Simulation summary

r2SCAN meta-GGA predicts that Mg<sub>5</sub>CdTe<sub>6</sub> (space group Pm) has a highest Γ-point phonon frequency of the simulation cell of 275.6 cm^-1 and a formation energy referenced to the R3m phases of MgTe and CdTe of 0.653 meV/atom.
r2SCAN meta-GGA predicts that TaV<sub>2</sub>N<sub>3</sub> (space group R32) has a cell volume per atom of 9.3 Å3/atom.
DFT (PBEsol) predicts that In4TeS3 (space group Pm) has a ΔE<sub>f</sub> of -0.44 eV/atom.
r2SCAN meta-GGA gives TiCu (space group Pmma) (remark: doubtful: it relaxed to a cell whose proportions differ from the given one's by over 8%; without LO-TO splitting) a highest-frequency Γ mode without LO–TO splitting of 272 cm^-1.
r2SCAN meta-GGA gives D019 Fe<sub>3</sub>Sn (space group P6<sub>3</sub>/mmc) (+0.5% uniaxial strain along [1-100]) a unit cell dimension a of 5.500 Å, a c-axis length of 4.348 Å, a mass density of 8.374 g/cm^3, a ⟨d<sub>NN</sub>⟩ of 2.543 Å, a shortest Sn–X distance (X in the first shell) of 2.741 Å and a first-shell Sn bond distance (max.) of 2.784 Å. As measured, unstrained Fe3Sn (P63/mmc) has a = 5.464, c = 4.353 Å (powder, X-ray diffraction).
HISS gives Mg<sub>2</sub>V<sub>2</sub>IBr<sub>7</sub> (space group Cm) (remark: not the ground state) a net magnetic moment μ of 0.50 Bohr magnetons per atom.
DFT (PBEsol) gives In<sub>2</sub>MnZnF<sub>6</sub> (space group Fm-3m) (+2% biaxial strain in the (110) plane) a min. optical phonon freq. at Γ (imag. as negative) of -29.69 cm^-1.
DFT (PBEsol) gives α-B (+1.5% uniaxial strain along [11-20]) (remark: without LO-TO splitting) a highest-frequency Γ mode without LO–TO splitting of 1176 cm^-1.